Computed values

When Si4GeSn3 [Pmm2] (at 1 GPa) is calculated with r²SCAN, the maximum first-shell Ge–neighbour separation r_max is 2.593 angstrom and the volume strain ε_V is -1.429 %.
We ran vdW-DF2 on Cd3Zn3Te5Se [Cm, No. 8] and found that its mean atomic volume is 34.7 A^3/atom.
We ran LDA on ordered Mg0.75Zn0.25O [Pmmm, No. 47] (uniaxial strain ∥ [010]: -1%) and found that its calculated VBM–CBM gap is 3.17 eV.
When ordered Bi2S2.5Te0.5 [C2/m, No. 12] is calculated with PBEsol, the lowest zone-center optical phonon frequency (negative if imaginary) is 25.27 cm⁻¹.
We ran HSE06 on ZrMoCN [P31m] and found that its mean density of states in a window of roughly ±0.4 eV centred on E_F is 0.363 states/eV per atom.
When Hf3TaC2N2 [P4/mmm, No. 123] is calculated with PBEsol, the single-crystal elastic constant C33 is 620.2 GPa, the single-crystal elastic constant C44 is 158.9 GPa, the isotropic Poisson ratio (VRH) is 0.224, the longitudinal sound speed in the polycrystalline material is 6.281 km/s, the speed of sound (shear waves, polycrystal) is 3.748 km/s and the Debye characteristic temperature from elastic data is 547.3 K.
We ran PET-MAD-S 1.6 (machine-learned potential) on NbMo3 [P42/mmc, No. 131] and found that its ΔH_f is 0.07 eV/atom.
When FeZnAl [Fmm2, No. 42] is calculated with HSE06, the calculated VBM–CBM gap is 0.00 eV.
When NbNi2Ga [P4/mmm, No. 123] is calculated with HSE06, the mean density of states in a window of roughly ±0.2 eV centred on E_F is 0.480 states/eV per atom and the Fermi velocity averaged over the Fermi surface is 5.659 10⁵ m/s.
We ran PBEsol on TiVCo2As2 [P-4m2, No. 115] and found that its calculated VBM–CBM gap is 0.00 eV.
We ran r²SCAN on Ba4SiGeS4Se4 [Pm, No. 6] (uniaxial strain ∥ [010]: -0.75%) and found that its static dielectric constant is 11.3.
We ran rMS-RPBEl on TaZnGaMg [I-4m2, No. 119] (at the lattice parameters of TaZnGaAl) and found that its mean density of states in a window of roughly ±0.2 eV centred on E_F is 0.728 states/eV per atom and its Fermi velocity averaged over the Fermi surface is 3.606 10⁵ m/s.
When Zr3NiO [Cmcm, No. 63] is calculated with HISS, the mean density of states in a window of roughly ±0.2 eV centred on E_F is 0.436 states/eV per atom.
When Pt3Al [R-3m] is calculated with r²SCAN+rVV10, the mean density of states in a window of roughly ±0.4 eV centred on E_F is 0.568 states/eV per atom.
We ran PBEsol on MoP2 [C2/m, No. 12] (9 GPa) (remark: without LO-TO splitting) and found that its ω_max(Γ) is 518 cm⁻¹.
When TiRuIrGa [F-43m, No. 216] is calculated with LDA (remark: without LO-TO splitting), the ω_max(Γ) is 250 cm⁻¹.
When FeCu2In4 [I4/mmm, No. 139] is calculated with HSE06 (remark: not the ground state), the bulk modulus B_0 is 66 GPa.
We ran optPBE-vdW on Cs2RbKCl4 [P2/m, No. 10] and found that its mean atomic volume is 38.3 A^3/atom.
When Zn2CdTe3 [Cmc21, No. 36] is calculated with r²SCAN+D3(BJ)-ATM, the lowest zone-center optical phonon frequency (negative if imaginary) is 35.41 cm⁻¹, the mean electronic dielectric constant ε_∞ is 7.560 and the long-wavelength refractive index n_∞ averaged over polarisation directions is 2.749.
We ran optB86b-vdW on SrLa2AlC [P4/mmm, No. 123] (at the lattice parameters of SrLa2AlO) and found that its mean density of states in a window of roughly ±0.2 eV centred on E_F is 0.991 states/eV per atom.
We ran PET-OMat-S (machine-learned potential) on Ru2CoAl4 [R-3m, No. 166] (uniaxial strain ∥ [11-20]: +1%) and found that its lowest zone-center optical phonon frequency (negative if imaginary) is 92.30 cm⁻¹.
We ran HSE06+D3(BJ) on VHgBr4 [C2/m, No. 12] (remark: not the ground state) and found that its net magnetization is 0.50 μB per atom.
When cubic Na2S is calculated with PBEsol, the lattice thermal conductivity at room temperature, averaged over x, y and z is 6.156 W m-1 K-1 and the κ_l,avg (300 K, no isotope scattering) is 6.174 W m-1 K-1.
We ran HSE06 on LuScB2O6 [R-3, No. 148] (uniaxial strain ∥ [0001]: +1%) and found that its calculated VBM–CBM gap is 6.57 eV.
We ran PBEsol on Co3NiSi8 [Pm-3m] (+1.5% biaxial strain in the (110) plane) and found that its mean density of states in a window of roughly ±0.4 eV centred on E_F is 0.300 states/eV per atom, its E_strain is 5.939 meV/atom and its mean in-plane stress σ_∥ (positive = tensile) is 4.768 GPa.
When V2TaSn [Cmcm, No. 63] is calculated with HSE06, the calculated VBM–CBM gap is 0.00 eV.
When γ-TeO2 (uniaxial strain ∥ [100]: -2.4%) is calculated with revPBE0, the calculated minimum direct band gap is 5.231 eV. Measurements on unstrained TeO2 (alpha-TeO2 (paratellurite), P41212) find a smallest direct gap of 3.79 eV (powder, diffuse reflectance spectroscopy).
We ran rev-vdW-DF2 on Zr5CN4 [P-6m2, No. 187] (at the lattice parameters of Nb5CN4) and found that its calculated VBM–CBM gap is 0.00 eV.
When Ba2CaAu [P4/mmm, No. 123] (at the lattice parameters of Ba2SrAu) is calculated with PBEsol, the ρλ figure of merit for basal-plane transport is 19.16 10⁻¹⁶ Ω m² and the product of resistivity and electron mean free path along the c direction is 23.33 10⁻¹⁶ Ω m².
We ran PET-OMAD-S (machine-learned potential) on NbIrCuAl [F-43m] and found that its mean atomic volume is 14.5 A^3/atom.
We ran r²SCAN on Y2Pd4AlGa3 [Amm2, No. 38] and found that its lowest zone-center optical phonon frequency (negative if imaginary) is 57.21 cm⁻¹.
We ran PET-OMat-S (machine-learned potential) on Ta3Mo2 [I4/mmm, No. 139] and found that its VRH shear modulus G is 55.95 GPa, its Hill-averaged Young's modulus is 154.4 GPa, its single-crystal elastic constant C11 is 328.4 GPa, its single-crystal elastic constant C12 is 156.5 GPa, its single-crystal elastic constant C13 is 158.4 GPa and its single-crystal elastic constant C33 is 328.0 GPa.